Crystal	Symmetry	System	measured	Method	Remark	Result
MgSnO2	Pm	at 2.5 GPa	-	optB88-vdW	-	direction-averaged hole mass mh (harmonic mean) 1.854 mₑ
lanthanum gallate	Imma	-2.4% biaxial strain in the (010) plane, other dimensions held	-	PET-MAD-S 1.6 (machine-learned potential)	-	E_strain 19.14 meV/atom; average of the two in-plane principal stresses (tension taken as positive) -11.51 GPa
CaZn2P2	P-3m1	+1% biaxial strain in the (0001) plane	-	SCAN	-	electron band mass 0.33 mₑ
rock salt barium telluride	Fm-3m	-2.4% uniaxial strain along [001]	-	PBE	-	E_strain 5.805 meV/atom; tension-positive uniaxial stress -1.821 GPa
BaZrAg2Sb4	P4mm	-	-	r2SCAN	-	DOS within ~0.2 eV of EF 0.341 states/eV per atom
cubic perovskite strontium zirconate	-	-	SrZrO3 (Pnma): volume = 13.79 Å³/atom (diffraction)	PBEsol	-	cell volume per atom 14.2 Å^3/atom
Ga5AlSb6	P31m	-	-	PET-OMat-S (machine-learned potential)	-	cell volume per atom 30.1 Å^3/atom
ordered AlP0.5Sb0.375As0.125	R3m	-1.5% biaxial strain in the (0001) plane	-	PBEsol	-	length of lattice vector a 8.010 Å; cell parameter along the c axis 20.17 Å; mass density 3.467 g/cm^3; mean NN distance 2.422 Å; shortest Al nearest-neighbour distance 2.348 Å; first-shell Al bond distance (max.) 2.626 Å
ordered Sc0.625Al0.375N	P3m1	-	-	PET-MAD-S 1.6 (machine-learned potential)	-	cell volume per atom 12.1 Å^3/atom
HfTe2	-	sheet	-	r2SCAN	-	ionization potential (IP) 4.82 eV
Mg7EuRu4Fe	Imm2	-	-	PBE+U	-	cell volume per atom 18.4 Å^3/atom
indium oxide	C2/m	-	-	PBEsol	doubtful	direction-averaged hole mass mh (harmonic mean) 3.322 mₑ